Relaxed structures from a DFT study of Pt on Sr's site in SrBi2Ta2O9 (Cmc21)

They can include metastable forms and reference structures, such as a clean host or a free molecule. Learned potentials proposed many of the starting structures, and made any amorphous part.

A periodic cell (Bi16O72PtSr7Ta16, charge +2), relaxed in r2SCAN with forces of up to 0.15 eV/Å left:
112
Lattice="0 0 -11.1166 0 11.1055 -5.5583 12.5713 -2.7764 0" pbc="T T T"
O 10.192 8.264 -15.406
O 1.66 8.476 -15.404
O 6.321 8.411 -15.121
O 8.616 4.52 -14.184
O 3.932 7.339 -14.159
Ta 10.451 4.177 -14.054
O 0.011 6.71 -14.081
Ta 2.092 6.974 -14.05
Sr 12.53 6.85 -13.969
Bi 4.983 3.945 -13.561
Bi 7.499 6.757 -13.575
Bi 5.043 9.559 -13.569
O 2.154 5.329 -12.89
O 10.442 2.767 -12.653
O 10.823 5.53 -12.686
O 10.558 8.349 -12.722
O 1.739 8.197 -12.59
O 6.321 2.69 -12.362
O 6.289 8.233 -12.368
O 1.458 2.348 -12.309
O 6.234 5.458 -12.346
O 3.849 3.662 -11.43
O 0.04 4.484 -11.39
O 8.596 6.622 -11.386
Ta 10.529 1.35 -11.287
Ta 2.038 4.199 -11.309
Ta 10.432 6.936 -11.256
O 3.965 9.351 -11.339
O 0.024 9.914 -11.318
O 8.706 0.938 -11.217
Sr 12.524 4.2 -11.232
Ta 2.113 9.688 -11.211
Bi 5.068 1.542 -10.865
Bi 7.546 -1.202 -10.805
Bi 7.505 4.337 -10.799
Bi 5.037 7.144 -10.809
Pt 0.499 1.384 -10.601
O 2.195 0.371 -10.232
O 11.241 -0.266 -10.138
O 2.165 5.609 -10.007
O 10.82 5.546 -9.915
O 10.447 8.341 -9.95
O 10.544 2.67 -9.819
O 1.748 8.395 -9.824
O 1.583 2.866 -9.746
O 6.272 0.084 -9.589
O 6.268 2.895 -9.602
O 6.263 5.657 -9.578
O 6.296 8.434 -9.584
O 0.065 0.956 -8.708
O 8.679 -0.866 -8.642
O 0.034 6.742 -8.572
Ta 10.451 -1.398 -8.543
O 4.036 1.737 -8.477
O 8.639 4.523 -8.526
Sr 12.525 6.961 -8.495
O 3.927 7.355 -8.489
Sr 12.555 1.473 -8.423
Ta 10.476 4.188 -8.449
Ta 2.096 6.929 -8.446
Ta 2.25 1.391 -8.336
Bi 7.507 1.257 -8.042
Bi 5.037 4.051 -8
Bi 7.528 6.793 -8.015
Bi 5.049 9.549 -8.036
O 2.163 -0.2 -7.322
O 10.927 0 -7.226
O 2.091 5.404 -7.245
O 10.339 8.245 -7.196
O 10.538 2.791 -7.091
O 10.965 5.566 -7.09
O 1.708 2.615 -7.005
O 1.624 8.243 -6.998
O 6.261 -0.057 -6.805
O 6.275 2.709 -6.791
O 6.257 5.481 -6.809
O 6.294 8.26 -6.803
O 8.626 1.004 -5.846
O 3.935 3.77 -5.797
O 0.03 4.341 -5.751
O 8.595 6.513 -5.817
Ta 2.114 9.698 -5.766
Ta 10.466 1.333 -5.715
Sr 12.526 4.075 -5.667
Ta 10.393 6.967 -5.693
O 3.936 9.443 -5.708
Sr 12.518 -1.426 -5.63
Ta 2.096 4.153 -5.629
O 12.56 7.697 -5.609
Bi 5.043 1.56 -5.268
Bi 7.567 -1.204 -5.211
Bi 7.514 4.317 -5.237
Bi 5.049 7.108 -5.21
O 2.119 0.15 -4.505
O 2.114 5.706 -4.495
O 10.833 -0.033 -4.404
O 10.914 5.56 -4.372
O 10.501 2.741 -4.334
O 1.729 2.902 -4.169
O 6.278 0.101 -4.022
O 6.293 2.824 -4.005
O 6.243 5.625 -4.043
O 12.533 -1.648 -3.093
O 8.611 -1.008 -3.073
Ta 10.472 -1.383 -2.879
Ta 2.025 1.344 -2.861
Sr 12.492 1.393 -2.929
O 3.85 1.812 -2.851
Bi 7.546 1.209 -2.496
O 2.133 -0.3 -1.845
O 10.809 0.055 -1.665
O 6.289 -0.058 -1.251

A periodic cell (Bi16O72PtSr7Ta16, charge -1, atomic moments summing to 0.9 μB), relaxed in r2SCAN with forces of up to 0.19 eV/Å left:
112
Lattice="0 0 -11.1166 0 11.1055 -5.5583 12.5713 -2.7764 0" pbc="T T T"
O 1.683 8.371 -15.441
O 9.7 8.088 -15.21
O 6.331 8.43 -15.117
O 8.655 4.566 -14.169
O 3.968 7.318 -14.165
O 0.018 6.708 -14.06
Ta 10.499 4.19 -14.041
Ta 2.125 6.944 -14.023
Sr 0.081 9.679 -13.952
Bi 7.554 6.758 -13.576
Bi 4.994 3.975 -13.506
Bi 5.045 9.557 -13.534
O 1.715 2.772 -12.662
O 10.452 2.773 -12.68
O 2.155 5.496 -12.74
O 10.882 5.534 -12.659
O 10.496 8.315 -12.665
O 1.75 8.282 -12.635
O 6.301 8.228 -12.357
O 6.298 2.669 -12.343
O 6.273 5.444 -12.349
O 3.941 3.768 -11.368
O 8.661 1.009 -11.291
Ta 10.512 1.395 -11.265
O 0.026 4.463 -11.323
O 8.637 6.544 -11.323
O 3.971 9.345 -11.324
O 0.016 9.931 -11.302
Ta 2.065 4.118 -11.235
Ta 10.482 6.921 -11.22
Sr 0.033 6.955 -11.224
Ta 2.123 9.729 -11.217
Bi 5.043 1.571 -10.772
Bi 7.549 4.354 -10.774
Bi 5.045 7.123 -10.779
Pt 12.017 -1.825 -10.725
Bi 7.568 -1.19 -10.75
O 10.999 -0.119 -9.993
O 2.123 5.642 -9.963
O 2.278 0.001 -9.886
O 10.508 2.73 -9.859
O 10.898 5.548 -9.874
O 10.471 8.337 -9.904
O 1.777 2.854 -9.799
O 1.702 8.387 -9.837
O 6.275 0.107 -9.561
O 6.29 2.888 -9.568
O 6.275 5.644 -9.58
O 6.306 8.434 -9.585
O 8.641 -0.836 -8.563
O 8.647 4.554 -8.569
Ta 10.423 -1.456 -8.513
O 0.007 1.093 -8.518
Ta 2.153 1.398 -8.49
Sr 12.562 1.369 -8.474
O 3.991 1.764 -8.501
O 0.013 6.685 -8.502
Ta 2.104 6.954 -8.457
O 3.951 7.346 -8.532
Ta 10.503 4.207 -8.409
Sr 12.566 6.971 -8.409
Bi 7.544 1.24 -7.982
Bi 5.019 3.997 -7.984
Bi 7.59 6.744 -7.99
Bi 5.066 9.531 -8.002
O 2.105 -0.057 -7.155
O 10.85 -0.039 -7.151
O 2.135 5.477 -7.181
O 1.693 2.707 -7.079
O 10.452 2.743 -7.126
O 10.914 5.534 -7.062
O 1.661 8.299 -7.051
O 10.343 8.276 -7.147
O 6.286 -0.087 -6.793
O 6.278 2.705 -6.766
O 6.276 5.453 -6.812
O 6.344 8.238 -6.792
O 8.633 6.428 -5.913
O 8.621 1.012 -5.77
O 3.945 3.766 -5.771
O 0.001 4.388 -5.792
O 3.984 9.319 -5.78
Ta 10.484 1.336 -5.708
Sr -0.001 1.354 -5.688
Ta 2.089 4.124 -5.689
Sr 0.008 6.908 -5.669
O 12.553 7.362 -5.712
Ta 2.164 9.726 -5.682
Ta 10.401 7.019 -5.583
Bi 7.57 -1.193 -5.194
Bi 4.999 1.584 -5.175
Bi 7.538 4.305 -5.237
Bi 5.064 7.118 -5.218
O 10.889 -0.007 -4.36
O 2.126 0.073 -4.391
O 10.508 2.795 -4.358
O 2.085 5.602 -4.402
O 1.682 2.809 -4.308
O 10.946 5.606 -4.322
O 6.282 0.098 -3.998
O 6.298 2.859 -3.984
O 6.306 5.656 -4.045
O 8.643 -0.989 -3.058
O 12.565 -1.643 -3.024
O 3.92 1.79 -3.01
Ta 10.504 -1.363 -2.871
Sr 0.01 4.168 -2.897
Ta 2.055 1.406 -2.848
Bi 7.556 1.208 -2.44
O 2.187 -0.114 -1.649
O 10.826 0.059 -1.626
O 6.292 -0.082 -1.228

A periodic cell (Bi16O72PtSr7Ta16, charge -2), relaxed in r2SCAN:
112
Lattice="0 0 -11.1166 0 11.1055 -5.5583 12.5713 -2.7764 0" pbc="T T T"
O 10.535 8.233 -15.395
O 1.703 8.361 -15.424
O 6.327 8.4 -15.094
Ta 10.5 4.232 -14.07
O 8.633 4.557 -14.124
O 0.013 6.68 -14.108
O 3.959 7.313 -14.113
Ta 2.106 6.948 -14.014
Sr 12.56 6.989 -14.049
Bi 5.037 3.973 -13.508
Bi 7.565 6.765 -13.54
Bi 5.071 9.537 -13.52
O 10.464 2.685 -12.817
O 10.464 8.209 -12.775
O 1.69 2.739 -12.659
O 2.099 5.476 -12.747
O 10.895 5.497 -12.638
O 1.7 8.284 -12.648
O 6.318 2.666 -12.34
O 6.293 5.448 -12.342
O 6.325 8.217 -12.33
O 8.634 1.031 -11.364
O 3.929 3.757 -11.37
O 3.969 9.338 -11.36
O 12.542 1.679 -11.292
O 8.636 6.523 -11.321
Ta 2.122 9.72 -11.257
O 0.013 9.94 -11.293
Pt 10.732 -1.434 -11.215
Ta 10.496 1.472 -11.223
Ta 2.063 4.095 -11.241
Ta 10.489 6.932 -11.223
Sr 0.024 6.962 -11.223
Bi 7.601 -1.204 -10.743
Bi 5.061 1.551 -10.721
Bi 7.583 4.357 -10.744
Bi 5.06 7.102 -10.745
O 10.38 3.016 -10.104
O 10.426 8.522 -10.134
O 2.134 5.608 -9.989
O 2.145 0.011 -9.919
O 1.753 8.348 -9.874
O 1.743 2.859 -9.804
O 10.891 5.642 -9.821
O 10.76 0.324 -9.625
O 6.285 5.629 -9.561
O 6.309 8.421 -9.558
O 6.298 0.109 -9.53
O 6.322 2.875 -9.55
O 8.64 -1.068 -8.556
O 3.943 1.756 -8.562
O 0.006 6.653 -8.582
O 3.985 7.272 -8.554
Ta 2.076 1.398 -8.504
O 8.641 4.564 -8.535
Ta 2.134 6.918 -8.477
Sr 0.09 9.66 -8.465
O 12.562 -1.573 -8.445
Ta 10.518 -1.358 -8.395
Sr 0.052 4.141 -8.387
Ta 10.496 4.138 -8.436
Bi 5.067 3.977 -7.972
Bi 7.581 1.19 -7.936
Bi 7.612 6.755 -7.947
Bi 5.041 9.531 -7.934
O 10.349 7.687 -7.738
O 10.45 2.571 -7.292
O 2.102 -0.08 -7.19
O 2.122 5.431 -7.199
O 1.738 8.217 -7.088
O 10.848 -0.14 -6.951
O 1.737 2.7 -7.044
O 10.919 5.332 -7.003
O 6.311 -0.122 -6.762
O 6.316 2.657 -6.778
O 6.301 5.438 -6.773
O 6.324 8.228 -6.764
O 8.617 1.01 -5.753
O 8.677 6.572 -5.816
Ta 10.553 6.972 -5.846
O 3.939 9.302 -5.792
O 0.027 9.857 -5.85
O 12.567 1.608 -5.745
O 3.974 3.766 -5.743
Ta 2.127 4.117 -5.667
Ta 2.069 9.725 -5.689
Ta 10.483 1.338 -5.616
Sr 0.02 1.36 -5.628
Sr 0.047 6.913 -5.639
Bi 5.051 1.548 -5.165
Bi 7.576 4.352 -5.184
Bi 5.045 7.133 -5.187
Bi 7.592 -1.231 -5.143
O 10.456 2.888 -4.463
O 2.125 0.061 -4.411
O 2.131 5.615 -4.413
O 1.687 2.809 -4.284
O 10.894 5.599 -4.332
O 10.843 0.068 -4.22
O 6.304 0.084 -3.983
O 6.319 2.868 -3.995
O 6.298 5.649 -4.002
O 12.552 -1.707 -3.041
O 8.66 -1.092 -2.958
O 3.926 1.766 -3.008
Sr 12.564 1.377 -2.852
Ta 10.509 -1.548 -2.839
Ta 2.069 1.386 -2.85
Bi 7.587 1.203 -2.393
O 2.198 -0.145 -1.678
O 10.88 -0.042 -1.544
O 6.288 -0.09 -1.224

A periodic cell (Bi16O72PtSr7Ta16), relaxed in r2SCAN with forces of up to 0.23 eV/Å left:
112
Lattice="0 0 -11.1166 0 11.1055 -5.5583 12.5713 -2.7764 0" pbc="T T T"
O 1.734 8.337 -15.413
O 10.507 8.279 -15.428
O 6.312 8.401 -15.101
O 12.567 3.905 -14.068
O 8.648 4.556 -14.121
O 3.984 7.281 -14.092
Ta 10.492 4.17 -14.023
Ta 2.136 6.944 -14.007
Sr 0.066 9.735 -14.013
Bi 5 3.965 -13.512
Bi 7.53 6.747 -13.548
Bi 5.043 9.534 -13.535
O 10.413 2.653 -12.8
O 1.702 2.759 -12.67
O 2.102 5.482 -12.723
O 10.399 8.202 -12.737
O 10.893 5.466 -12.615
O 1.728 8.287 -12.641
O 6.291 2.669 -12.33
O 6.269 5.444 -12.338
O 6.315 8.227 -12.331
Pt 10.766 -1.454 -11.331
O 8.657 0.993 -11.334
Ta 10.498 1.461 -11.273
O 12.542 1.691 -11.295
O 3.928 3.751 -11.341
O 8.643 6.489 -11.315
O 12.57 7.17 -11.31
O 3.982 9.331 -11.33
Ta 2.064 4.093 -11.234
Ta 10.489 6.867 -11.241
Sr 0.091 6.952 -11.217
Ta 2.141 9.724 -11.24
Bi 7.535 4.332 -10.764
Bi 5.039 7.103 -10.756
Bi 7.539 -1.202 -10.746
Bi 5.02 1.555 -10.737
O 10.424 2.864 -9.996
O 2.114 5.602 -9.965
O 10.42 8.398 -10.008
O 2.15 -0.006 -9.891
O 10.9 -0.02 -9.902
O 1.728 8.363 -9.858
O 1.713 2.831 -9.818
O 10.909 5.6 -9.822
O 6.273 5.627 -9.559
O 6.307 8.407 -9.555
O 6.269 0.094 -9.536
O 6.301 2.855 -9.547
O 8.672 -1.01 -8.578
O 3.943 1.762 -8.559
O 8.651 4.555 -8.562
O 3.984 7.285 -8.558
Ta 2.081 1.396 -8.507
Ta 10.494 4.16 -8.47
O -0.001 6.662 -8.546
Ta 2.134 6.934 -8.471
O 12.561 -1.639 -8.376
Sr 0.052 4.15 -8.448
Sr 0.084 9.722 -8.432
Ta 10.516 -1.401 -8.349
Bi 7.533 1.21 -7.967
Bi 5.027 3.966 -7.973
Bi 7.542 6.749 -7.981
Bi 5.022 9.52 -7.944
O 10.438 2.642 -7.251
O 2.125 -0.062 -7.156
O 2.122 5.467 -7.18
O 10.514 8.208 -7.23
O 10.868 -0.055 -7.056
O 1.74 2.731 -7.072
O 10.906 5.427 -7.052
O 1.737 8.246 -7.089
O 6.28 -0.112 -6.779
O 6.297 2.669 -6.768
O 6.284 5.443 -6.783
O 6.312 8.215 -6.774
O 8.639 1.003 -5.762
O 12.568 1.626 -5.763
O 3.984 3.791 -5.753
O 8.694 6.53 -5.81
O 3.946 9.306 -5.787
O 0.027 9.821 -5.771
Sr 0.095 1.368 -5.686
Ta 10.478 1.42 -5.696
Ta 2.134 4.126 -5.683
Ta 10.557 6.803 -5.692
Sr 0.103 6.906 -5.657
Ta 2.084 9.726 -5.679
Bi 7.524 -1.229 -5.199
Bi 5.005 1.553 -5.162
Bi 7.523 4.315 -5.198
Bi 5.032 7.122 -5.196
O 2.138 0.052 -4.391
O 10.46 2.879 -4.441
O 2.105 5.599 -4.387
O 10.901 0.058 -4.325
O 1.722 2.806 -4.311
O 10.912 5.569 -4.277
O 6.27 0.083 -3.997
O 6.296 2.854 -3.983
O 6.281 5.637 -4.008
Ta 10.521 -1.373 -3.051
O 0.011 1.121 -3.087
O 8.674 -1.006 -3.009
O 3.934 1.766 -3.002
Sr 0.075 4.176 -2.899
Ta 2.068 1.394 -2.847
Bi 7.525 1.205 -2.42
O 2.164 -0.126 -1.652
O 10.923 0.001 -1.599
O 6.273 -0.101 -1.222

A periodic cell (Bi16O72PtSr7Ta16, charge -1, atomic moments summing to 0.9 μB), relaxed in r2SCAN with forces of up to 0.14 eV/Å left:
112
Lattice="0 0 -11.1166 0 11.1055 -5.5583 12.5713 -2.7764 0" pbc="T T T"
O 10.514 8.238 -15.402
O 1.717 8.352 -15.416
O 6.319 8.399 -15.1
O 8.644 4.552 -14.124
O 0.009 6.678 -14.085
O 3.971 7.301 -14.106
Ta 10.496 4.186 -14.034
Ta 2.12 6.947 -14.007
Sr 0.027 9.748 -14.023
Bi 5.017 3.968 -13.509
Bi 7.547 6.758 -13.545
Bi 5.055 9.536 -13.529
O 10.447 2.662 -12.815
O 10.443 8.196 -12.764
O 1.7 2.749 -12.662
O 2.109 5.477 -12.736
O 10.891 5.471 -12.614
O 1.713 8.283 -12.64
O 6.304 2.669 -12.333
O 6.282 5.447 -12.337
O 6.318 8.22 -12.334
O 8.646 1.018 -11.355
O 3.931 3.755 -11.351
Pt 10.739 -1.463 -11.299
O 12.549 1.686 -11.3
O 8.64 6.509 -11.319
O 3.975 9.335 -11.347
O 0.006 9.939 -11.297
Ta 10.502 1.452 -11.244
Ta 2.066 4.096 -11.235
Ta 10.488 6.903 -11.236
Sr 0.056 6.958 -11.21
Ta 2.132 9.723 -11.244
Bi 7.561 4.341 -10.755
Bi 7.576 -1.204 -10.744
Bi 5.038 1.551 -10.731
Bi 5.052 7.103 -10.75
O 10.405 2.964 -10.077
O 10.421 8.482 -10.095
O 2.124 5.61 -9.978
O 2.152 0.005 -9.908
O 1.74 8.36 -9.86
O 1.73 2.848 -9.809
O 10.887 5.65 -9.792
O 10.821 0.196 -9.72
O 6.282 5.629 -9.559
O 6.311 8.415 -9.556
O 6.285 0.102 -9.536
O 6.31 2.864 -9.55
O 8.654 -1.051 -8.568
O 3.945 1.756 -8.561
O -0.001 6.659 -8.569
O 3.984 7.279 -8.553
Ta 2.08 1.396 -8.506
Ta 10.493 4.143 -8.461
O 8.644 4.55 -8.543
Ta 2.135 6.929 -8.472
O 12.565 -1.607 -8.417
Ta 10.519 -1.381 -8.382
Sr 0.053 4.144 -8.413
Sr 0.082 9.702 -8.434
Bi 7.558 1.2 -7.953
Bi 5.045 3.97 -7.975
Bi 7.574 6.745 -7.96
Bi 5.034 9.526 -7.944
O 10.437 7.968 -7.461
O 10.445 2.583 -7.293
O 2.108 -0.074 -7.174
O 2.12 5.45 -7.192
O 1.743 2.714 -7.057
O 1.733 8.232 -7.085
O 10.853 -0.121 -6.987
O 10.905 5.352 -7.008
O 6.293 -0.115 -6.774
O 6.304 2.661 -6.775
O 6.292 5.438 -6.779
O 6.319 8.218 -6.77
O 8.627 1.01 -5.758
O 12.569 1.616 -5.764
O 8.678 6.528 -5.804
O 3.942 9.303 -5.789
O 0.024 9.84 -5.806
Sr 0.059 1.365 -5.664
Ta 10.481 1.383 -5.668
O 3.981 3.782 -5.75
Ta 2.132 4.123 -5.675
Ta 10.553 6.848 -5.739
Ta 2.078 9.725 -5.682
Sr 0.081 6.904 -5.642
Bi 7.555 -1.227 -5.177
Bi 5.025 1.551 -5.163
Bi 7.546 4.328 -5.189
Bi 5.034 7.123 -5.189
O 10.46 2.889 -4.464
O 2.135 0.061 -4.403
O 2.116 5.609 -4.402
O 10.88 0.075 -4.274
O 1.708 2.811 -4.298
O 10.914 5.574 -4.294
O 6.282 0.084 -3.993
O 6.302 2.861 -3.988
O 6.289 5.642 -4.002
O 0.001 1.107 -3.07
Ta 10.515 -1.429 -2.975
O 8.66 -1.031 -3.001
O 3.93 1.767 -3.004
Sr 0.039 4.166 -2.876
Ta 2.069 1.392 -2.847
Bi 7.559 1.206 -2.407
O 2.176 -0.137 -1.667
O 10.892 -0.001 -1.59
O 6.284 -0.098 -1.227

A periodic cell (Bi16O72PtSr7Ta16, charge +1, atomic moments summing to 0.9 μB), relaxed in r2SCAN with forces of up to 0.52 eV/Å left:
112
Lattice="0 0 -11.1166 0 11.1055 -5.5583 12.5713 -2.7764 0" pbc="T T T"
O 1.68 8.333 -15.412
O 10.394 8.326 -15.449
O 6.306 8.407 -15.106
Ta 10.471 4.203 -14.058
O 8.624 4.553 -14.12
Ta 2.112 6.978 -14.056
O 3.96 7.32 -14.108
O 0.003 6.672 -14.003
Sr 0.006 9.719 -14.01
Bi 5.076 4 -13.605
Bi 7.554 6.761 -13.536
Bi 5.038 9.531 -13.538
O 10.373 2.637 -12.772
O 2.191 5.423 -12.759
O 10.424 8.252 -12.725
O 10.853 5.48 -12.615
O 1.727 8.267 -12.622
O 1.558 2.652 -12.534
O 6.303 2.695 -12.349
O 6.278 5.465 -12.338
O 6.326 8.249 -12.325
O 8.577 0.988 -11.276
Ta 10.35 1.468 -11.259
O 12.569 1.758 -11.317
O 3.994 3.764 -11.291
Ta 2.222 4.242 -11.258
O 8.614 6.551 -11.328
O 3.968 9.327 -11.324
O 0.003 9.937 -11.303
Pt 12.57 -0.43 -11.239
Ta 10.456 6.91 -11.235
Sr 0.005 7.005 -11.209
Ta 2.125 9.687 -11.234
Bi 7.529 -1.234 -10.761
Bi 5.048 1.541 -10.774
Bi 7.523 4.342 -10.769
Bi 5.057 7.131 -10.737
O 11.029 -0.035 -9.956
O 1.542 2.737 -9.959
O 10.43 8.395 -9.96
O 2.173 -0.018 -9.872
O 10.398 2.805 -9.931
O 2.182 5.567 -9.918
O 1.723 8.355 -9.851
O 10.857 5.586 -9.845
O 6.3 2.861 -9.564
O 6.28 5.641 -9.55
O 6.26 0.074 -9.548
O 6.31 8.435 -9.542
O 8.697 -0.914 -8.622
O 3.873 1.871 -8.632
O 0.009 6.676 -8.576
Ta 10.516 -1.417 -8.461
Ta 2.059 1.361 -8.46
O 8.625 4.549 -8.509
O 3.955 7.321 -8.524
O 0.001 1.115 -8.396
Sr 0.001 4.197 -8.386
Ta 10.47 4.196 -8.413
Ta 2.104 6.971 -8.412
Sr 0.007 9.72 -8.424
Bi 7.548 1.212 -7.987
Bi 5.031 3.994 -7.996
Bi 7.575 6.745 -7.953
Bi 5.003 9.513 -7.939
O 10.488 2.695 -7.174
O 2.098 5.479 -7.16
O 10.412 8.175 -7.23
O 2.156 -0.062 -7.149
O 10.862 -0.037 -7.087
O 1.711 2.746 -7.09
O 10.915 5.473 -7.058
O 1.672 8.257 -7.061
O 6.282 -0.101 -6.778
O 6.268 2.66 -6.794
O 6.285 5.454 -6.772
O 6.307 8.227 -6.758
O 8.611 1.02 -5.776
O 3.961 3.776 -5.759
O 8.675 6.486 -5.789
O 3.909 9.277 -5.785
Sr 0.001 1.375 -5.673
Ta 10.46 1.352 -5.677
Ta 2.111 4.127 -5.673
O 0.003 4.378 -5.725
Sr 0.005 6.905 -5.655
Ta 10.53 6.976 -5.68
Ta 2.06 9.751 -5.678
O 0.002 9.911 -5.731
Bi 7.526 -1.216 -5.204
Bi 5.028 1.579 -5.23
Bi 7.575 4.37 -5.224
Bi 5.025 7.114 -5.211
O 2.142 0.054 -4.385
O 10.483 2.833 -4.391
O 2.098 5.599 -4.378
O 10.856 0.043 -4.274
O 1.709 2.812 -4.276
O 10.901 5.565 -4.29
O 6.263 0.101 -4.009
O 6.302 2.852 -4.005
O 6.285 5.629 -3.999
O 12.569 -1.656 -3.056
Sr 0 4.193 -2.952
Ta 10.504 -1.431 -2.906
O 8.684 -0.95 -2.922
Ta 2.07 1.348 -2.904
O 3.886 1.834 -2.926
Bi 7.496 1.209 -2.481
O 2.16 -0.141 -1.655
O 11.007 -0.129 -1.415
O 6.265 -0.093 -1.221
